Computed values

We ran CHGNet 0.3.0 (machine-learned potential) on B2 MgY in Pm3̄m (+2.4% uniaxial strain along [110], other dimensions held) (remark: without LO-TO splitting) and found that its ω_max(Γ) is 163 1/cm.

Measurements on unstrained BAs (cubic (zinc blende), F-43m) find a band gap of 1.82 eV (single crystal, 300 K, UV-visible absorption). We ran DFT-PBE on cubic BAs in F-43m (+2.4% uniaxial strain along [001], other dimensions held) and found that its computed band-gap energy is 1.1 eV.

When 2H delafossite CuO₂Y is calculated with DFT-PBEsol, the lowest optical phonon frequency at Γ (imaginary shown as negative) is 36.13 1/cm, the average κ_L at 300 K is 17.02 W/m-K, the 300 K lattice thermal conductivity (LTC) transverse to the c axis is 15.62 W/m-K, the c-axis phonon thermal conductivity κ_ph at T = 300 K is 19.80 W/m-K and the direction-averaged lattice contribution to the thermal conductivity at 300 K with every element isotopically pure is 17.26 W/m-K.

When AlB2-type yttrium diboride (+1.5% biaxial strain in the (10-10) plane) is calculated with DFT-PBEsol, the lowest optical phonon frequency at Γ (imaginary shown as negative) is 339.6 1/cm, the electron-phonon coupling constant λ is 0.396 and the electron mean free path at 300 K is 9.304 nm.

When calcium zinc phosphide (CaZn₂P₂) in P3̄m1 (-3% uniaxial strain along [0001]) is calculated with RPBE+D3, the orientationally averaged effective hole mass (harmonic average) is 0.258 m₀, the strain-induced change in total energy is 5.722 meV per atom and the applied uniaxial stress (σ > 0 for tension) is -3.095 GPa.

Measurements on LiBr (Fm-3m) find a shear modulus of 15.06 GPa (rock salt, 295 K, Hill average of single-crystal elastic constants, ultrasonic pulse), a Young's modulus of 37.67 GPa (NaCl structure, polycrystal, 298 K, Voigt-Reuss-Hill average of single-crystal constants, from single-crystal elastic constants), a C11 of 39.4 GPa (rocksalt), a C12 of 18.8 GPa (rock salt, single crystal) and a C44 of 19.1 GPa (single crystal, 298 K). When rock salt lithium bromide in Fm3̄m is calculated with DFT-PBE, the orientationally averaged effective hole mass (harmonic average) is 1.098 m₀, the shear modulus (VRH average) is 16.36 GPa, the E_VRH is 40.59 GPa, the C11 is 43.06 GPa, the C12 is 17.60 GPa and the C44 is 19.34 GPa.

When Li4Zn4As3P in P-43m is calculated with DFT-PBEsol, the orientationally averaged effective hole mass (harmonic average) is 0.145 m₀, the shear modulus (VRH average) is 46.49 GPa, the E_VRH is 111.8 GPa, the highest Gamma-point phonon wavenumber of the calculated cell is 384.8 1/cm, the alloy formation enthalpy from the F4̄3m parent compounds LiZnP and LiZnAs is 3.464 meV per atom and the Hill-averaged Poisson ratio is 0.203.

We ran optB88-vdW on AuGa intermetallic in P2₁3 (on the lattice of PdGa) (remark: doubtful) and found that its N(E) within ~0.2 eV of E_F is 0.226 states/eV per atom.